NaMnO2 (space group P2/c) by DFT (PBEsol) => largest on-site spin moment 3.432 Bohr magnetons [measured: NaMnO2 (C2/m): ordered moment = 2.92 μB (for Mn, neutron powder diffraction)]
InCrO3 (space group R3c), (11-20) in-plane biaxial strain of +2% by DFT (PBE) => largest on-site spin moment 2.716 Bohr magnetons, strain energy 6.977 meV per atom, half-trace of the in-plane stress tensor (compression negative) 5.041 GPa [measured: unstrained InCrO3 (Pnma): ordered moment = 2.5 μB (for Cr, 1.5 K, neutron powder diffraction)]
low-temperature 4H-SrMnO3 by HSE03 (remark: not the ground state) => largest on-site spin moment 2.910 Bohr magnetons [measured: ordered moment = 2.27 μB (4-layer polytype, for Mn, neutron powder diffraction)]
Fe4TiGeO8 (space group I-4m2) by r2SCAN meta-GGA => largest on-site spin moment 3.620 Bohr magnetons
Ruddlesden-Popper Sr3Fe2O6, (110) in-plane biaxial strain of +1.2% by DFT (PBE) => largest on-site spin moment 3.499 Bohr magnetons, strain energy 2.562 meV per atom, half-trace of the in-plane stress tensor (compression negative) 2.634 GPa
Eu2GeP2 (space group Ibam) by PBE+U => largest on-site spin moment 6.750 Bohr magnetons
Li2CoTiO4 (space group P1), P1 order by DFT (PBE) (remark: not the ground state; doubtful) => largest on-site spin moment 2.496 Bohr magnetons, relative energy E_rel (reference: C2/m ordering) 18.59 meV per atom
Cr7PtO12 (space group R-3) by PBE+U => largest on-site spin moment 3.100 Bohr magnetons
NiSnP2O8 (space group Pmc21) by r2SCAN meta-GGA => largest on-site spin moment 1.740 Bohr magnetons
KMgNiO6I (space group P312), (0001) in-plane biaxial strain of +3.6% by PBEsol+U => largest on-site spin moment 1.721 Bohr magnetons
SrNiMn3O8 (space group R-3m) by PBE+U => largest on-site spin moment 3.190 Bohr magnetons
rhombohedral Fe2S3O12, (0001) in-plane biaxial strain of +2% by DFT (PBE) => largest on-site spin moment 3.974 Bohr magnetons [measured: unstrained Fe2S3O12 (monoclinic, P21/c): ordered moment = 4.52 μB (for Fe, neutron diffraction)]